Calculated properties

r²SCAN predicts that tetragonal LaNiZnGe2 [I-4m2, no. 119] (on the lattice of LaPdZnGe2) has a density of states within about 0.2 eV of the Fermi level of 0.304 states/eV per atom, a Drude plasma energy (mean over directions) of 3.770 eV, a Drude plasma energy (in the basal plane) of 3.986 eV, a Drude plasma energy (along c) of 3.295 eV, a resistivity times mean free path, ρλ (mean over directions) of 21.04 10⁻¹⁶ Ω m² and a resistivity times mean free path, ρλ (in the basal plane) of 19.87 10⁻¹⁶ Ω m².

HSE06 gives orthorhombic Pd3Zn [Pmmm, no. 47] (on the lattice of Rh3Zn) a computed band gap of 0.00 eV.

PBEsol predicts that rhombohedral Y2ZnNi3 [R-3m, no. 166] has a density of states within about 0.2 eV of the Fermi level of 0.690 states/eV per atom, a shear modulus (Hill average) of 44.03 GPa, a Young's modulus (Hill average) of 117.4 GPa, an elastic constant C11 of 197.2 GPa, an elastic constant C12 of 61.73 GPa and an elastic constant C13 of 88.98 GPa.

Measurements on Mn3Si (D0_3, Fm-3m) find an ordered moment of 1.72 μB (for Mn, 4.2 K, C site). WC predicts that cubic Mn3Si [Pm-3n, no. 223] has a density of states within about 0.2 eV of the Fermi level of 1.396 states/eV per atom, a spin polarisation near the Fermi level of 28.54 % and a largest spin moment on one atom of 0.478 μB.

HSE06 gives hexagonal BaRh2Zn3 [P6/mmm, no. 191] a bulk modulus of 84 GPa.

OFR2 predicts that tetragonal BeCu2GeTe4 [I-4, no. 82] has a formation energy of -0.18 eV per atom.

rVV10 gives rhombohedral SrCdAsI [R-3m, no. 166] (-2% biaxial strain in the (0001) plane) an energy relative to the unstrained cell of 5.692 meV/atom and a mean in-plane stress, positive in tension of -1.424 GPa.

PET-MAD-S 1.6 (machine-learned potential) predicts that orthorhombic NbMo5PtAg [Pmm2, no. 25] has a shear modulus (Hill average) of 85.18 GPa, a Young's modulus (Hill average) of 223.9 GPa, a Poisson's ratio (Hill average) of 0.314, a longitudinal speed of sound in a polycrystal of 5.241 km/s, a transverse speed of sound in a polycrystal of 2.728 km/s and an elastic Debye temperature of 361.6 K.

MS-B86bl predicts that In2GaAlSb4 [I-4] (remark: doubtful: the gap is so narrow that the bands may be inverted) has a mean electron effective mass of 0.02 electron masses.

MACE-MPA-0 (machine-learned potential) gives tetragonal Ca2MgSnN [P4/mmm, no. 123] a volume of 21.6 Å³ per atom.

r²SCAN predicts that monoclinic ordered Sr2Cd0.5Hg0.5As2 [Cm, no. 8] (+0.5% biaxial strain in the (001) plane) has a lowest optical phonon at the zone centre (negative if imaginary) of 45.64 cm⁻¹.

r2SCANh+SOC gives ScCuSnS3 [Ama2] a computed band gap of 1.45 eV.

PBEsol predicts that MgZr2Sn [I4/mmm] has an elastic Debye temperature of 338.7 K.

PBEsol predicts that tetragonal HfTi2Zn [P4/mmm, no. 123] has a density of 8.227 g/cm³, a mean distance to the nearest neighbour of 2.790 Å, a lattice constant a of 3.018 Å, a lattice constant c of 7.527 Å and a mean distance from the Zn site to its 12 nearest neighbours of 2.827 Å.

PBEsol gives monoclinic ScAgSe2 [P2/m, no. 10] a mean electron effective mass of 0.59 electron masses.

optPBE-vdW gives tetragonal Mg3La [I4/mmm, no. 139] a density of states within about 0.2 eV of the Fermi level of 0.738 states/eV per atom.

HSE06 gives monoclinic ScO2 [C2/m, no. 12] (-1.5% uniaxial strain along [100]) a computed band gap of 5.22 eV.

Measurements on unstrained ZnSe (F-43m) find a band gap of 2.82 eV. GW (G0W0@HSE06) gives zinc-blende ZnSe [F-43m] (+3% uniaxial strain along [001]) a computed smallest direct gap of 2.819 eV.

mBJ gives HfSeH2 [R3m] (remark: doubtful) a mean electron effective mass of 0.37 electron masses.

DD-RSH-CAM gives orthorhombic ScWN3 [Ama2, no. 40] a computed smallest direct gap of 3.078 eV.

PBEsol+SOC predicts that CrB-type YSi (+3% biaxial strain in the (100) plane) has a density of states within about 0.2 eV of the Fermi level of 0.611 states/eV per atom and a mean Fermi velocity of 3.959 10⁵ m/s.

In the lab, unstrained NbS (P63/mmc) shows a volume of 15.42 Å³/atom (diffraction). r2SCAN+SOC gives NiAs-type NbS [P63/mmc] (-2% uniaxial strain along [1-100]) a volume of 15.5 Å³ per atom.

rVV10 predicts that orthorhombic Tl2O2FI [Pmm2, no. 25] has a density of states within about 0.4 eV of the Fermi level of 0.177 states/eV per atom and a highest zone-centre vibration of the computed cell of 512.2 cm⁻¹.

MACE-MPA-0 (machine-learned potential) gives rhombohedral Rb3NbSe3Te [R3m, no. 160] a bulk modulus of 16 GPa.

LDA predicts that VTaCSe2 [P3m1] (+0.75% biaxial strain in the (11-20) plane) has a density of states within about 0.2 eV of the Fermi level of 0.207 states/eV per atom, an energy relative to the unstrained cell of 0.940 meV/atom and a mean in-plane stress, positive in tension of 1.329 GPa.

evGW0@r2SCAN predicts that HgMg5S3Se3 [P3m1] has a computed smallest direct gap of 2.608 eV.

Experiment gives GeO2 (amorphous) a density of 3.6 g/cm³. r²SCAN predicts that tetragonal GeO2 [I-42d, no. 122] has a lattice constant c of 7.521 Å, a density of 3.617 g/cm³, a mean distance to the nearest neighbour of 1.745 Å and a mean distance from Ge to its 4 nearest neighbours of 1.745 Å.

MACE-MPA-0 (machine-learned potential) predicts that cubic ordered NiSn1.25Ge0.75 [P-43m, no. 215] has a bulk modulus of 86 GPa.

r²SCAN gives rhombohedral LiRhTe2 [R-3m, no. 166] a volume of 23.1 Å³ per atom.

M06-SX gives monoclinic K4HClBr2 [P2/m, no. 10] (+2.25% biaxial strain in the (001) plane) a computed smallest direct gap of 5.123 eV.

r²SCAN gives monoclinic Ta4V4Al3Sn [P2/m, no. 10] a mean distance from Sn to its 12 nearest neighbours of 2.819 Å and a mean distance from Al to its 12 nearest neighbours of 2.772 Å.

r²SCAN gives orthorhombic V3Mn6AlGa2 [Immm, no. 71] (remark: doubtful) a mean distance from Al to its 8 nearest neighbours of 2.621 Å.